formula  space group  system  theory  remark  result  measured
YCrO3  Pnma  +1.6% uniaxial strain along [100]  LDA+U  not the ground state  maximum atom-resolved spin moment 2.795 μ_B  unstrained YCrO3 (orthorhombic perovskite, Pnma): ordered moment 2.45 μB (for Cr, 12 K, neutron powder diffraction)
cubic VNbCl6  Fm-3m, No. 225  -  MS0  -  magnetic moment per atom 0.25 μB per atom  -
Cd5Hg2Te7  R3m  -  PBEsol  doubtful: the gap is so narrow that the bands may be crossed or inverted  theoretical smallest valence-to-conduction band gap at the same k-point 0.044 eV  -
InMgSb  R3m  -3.6% biaxial strain in the (0001) plane  r²SCAN  -  lattice constant a 4.286 Å; lattice parameter c 30.29 Å; ρ_calc 5.393 g/cm³; average nearest-neighbor distance 2.926 Å; shortest Sb nearest-neighbour distance 2.911 Å; longest Sb bond length in the first coordination shell 3.376 Å  -
rhombohedral Ga2Cd2O5  R3m, No. 160  [0001]–[11-20] shear strain: +1.8%  HSE06  -  theoretical energy band gap 1.35 eV  -
rock-salt YSe  -  under uniaxial strain of -0.8% in the [001] direction  PBEsol  -  V/N 22.8 Å³/atom  unstrained YSe (Fm-3m): volume 23.19 Å³/atom (diffraction)
tetragonal CuTiSc2  P4/mmm, No. 123  under uniaxial strain of -1.5% in the [001] direction  LDA (VWN)  -  N(E) within ~0.2 eV of E_F 1.192 states/eV per atom; average v_F 2.371 10⁵ m/s  -
orthorhombic Zn2BaSi2O7  Cmcm, No. 63  [100]–[001] shear strain: +1.5%  HSE06  -  theoretical energy band gap 5.26 eV  -
hexagonal GaCuMn4C2  P-6m2, No. 187  -  MACE-MPA-0 (machine-learned potential)  -  K_0 126 GPa  -
monoclinic C5FeO5  C2/c, No. 15  at a pressure of 1 GPa  HSE06+D3  -  electron band mass 3.64 m0  -
cubic RhAgCs2F6  Fm-3m, No. 225  -  r²SCAN  -  electron band mass 0.98 m0  -
monoclinic AlPd2  C2/m, No. 12  -  r²SCAN+SOC  -  theoretical energy band gap 0.00 eV  -
orthorhombic Al2V2FeMn3  Fmmm, No. 69  -  WC  doubtful  N(E) within ~0.2 eV of E_F 0.694 states/eV per atom; spin polarization near the Fermi level -84.97 %; maximum atom-resolved spin moment 1.240 μ_B  -
rhombohedral Mn3TaHf2  R-3m, No. 166  -  r²SCAN  -  magnetic moment per atom 0.67 μB per atom  -
trigonal Al10WTa  P312, No. 149  -  PET-OMat-S (machine-learned potential)  -  Hill-averaged shear modulus G_H 89.93 GPa; VRH-averaged elastic modulus E 212.8 GPa; single-crystal elastic constant C11 211.7 GPa; single-crystal elastic constant C12 46.36 GPa; single-crystal elastic constant C13 64.40 GPa; single-crystal elastic constant C33 238.7 GPa  -
monoclinic Al2B4As3PSb2  Cm, No. 8  under uniaxial strain of +1.5% in the [010] direction  HSE06  -  V/N 17.9 Å³/atom  -
monoclinic ReSnS4  P2/m, No. 10  lattice parameters set to SnReSe4 values  LDA  -  N(E) within ~0.2 eV of E_F 0.774 states/eV per atom; spin polarization near the Fermi level 18.59 %; maximum atom-resolved spin moment 0.566 μ_B  -
cubic SnNiCo  F-43m, No. 216  -  LDA  not the ground state  N(E) within ~0.2 eV of E_F 1.912 states/eV per atom; average v_F 1.711 10⁵ m/s; spin polarization near the Fermi level -68.03 %; maximum atom-resolved spin moment 1.146 μ_B  -
monoclinic WHfO5  C2/m, No. 12  under uniaxial strain of +0.5% in the [001] direction  r²SCAN  -  lattice constant a 7.704 Å; unit-cell parameter b 7.795 Å; lattice parameter c 6.880 Å; ρ_calc 7.452 g/cm³; average nearest-neighbor distance 1.886 Å; shortest O nearest-neighbour distance 1.846 Å  -
monoclinic GeF4  C2/c, No. 15  -  HSE06+D3  doubtful: two programs disagree under rev-vdW-DF2  V/N 15.7 Å³/atom  GeF4 (I-43m): volume 16.50 Å³/atom (diffraction)
beta-PbO2  -  -  CHGNet 0.3.0 (machine-learned potential)  -  V/N 14.8 Å³/atom  volume 13.87 Å³/atom (diffraction)
trigonal NbWSi3C5  P3m1, No. 156  -  PET-OMat-S (machine-learned potential)  -  Hill-averaged shear modulus G_H 89.38 GPa; VRH-averaged elastic modulus E 232.6 GPa; single-crystal elastic constant C11 333.8 GPa; single-crystal elastic constant C12 108.5 GPa; single-crystal elastic constant C13 117.0 GPa; single-crystal elastic constant C33 411.7 GPa  -
hexagonal PdTiSi  P-62m, No. 189  -  PBEsol  without LO-TO splitting  maximum zone-center phonon frequency (no LO-TO splitting) 376 cm-1  -
NaLiRu2S6  C2  -  r²SCAN  -  ρ_calc 3.791 g/cm³; average nearest-neighbor distance 2.297 Å; lattice constant a 5.808 Å; unit-cell parameter b 10.29 Å; lattice parameter c 6.334 Å; ∠(a, c) of the conventional cell 100.7 deg  -
Pb2BiInS5  Cmc21  on the lattice of Ba2BiInS5  M08-HX  -  theoretical smallest valence-to-conduction band gap at the same k-point 4.512 eV  -
ReWSeS3  -  free-standing 2D crystal, uniaxial Δa/a_0 = +1%, with a the shortest lattice vector  LDA  -  N(E) within ~0.2 eV of E_F 0.545 states/eV per atom  -
tetragonal CuMo2Ti  P4mm, No. 99  -  PBEsol  -  theoretical energy band gap 0.00 eV  -
trigonal CuAgF6  P312, No. 149  [1-100]–[0001] shear strain: +1.2%  PET-MAD-S 1.6 (machine-learned potential)  -  strain energy 0.047 meV atom⁻¹; stress in shear 0.212 GPa  -
Ag2Mo2O7  P-1  +1% biaxial strain in the (100) plane  r²SCAN  -  theoretical energy band gap 1.79 eV  unstrained Ag2Mo2O7 (P-1): band gap 2.63 eV (diffuse reflectance)
Zr6FeMg5  Immm  -  HSE06  -  theoretical energy band gap 0.00 eV  -
trigonal Ga3Se2S  P3m1, No. 156  at a pressure of 4 GPa  LDA  -  theoretical smallest valence-to-conduction band gap at the same k-point 0.840 eV  -
tetragonal TiHfN  P4/nmm, No. 129  -  HSE06  -  K_0 206 GPa  -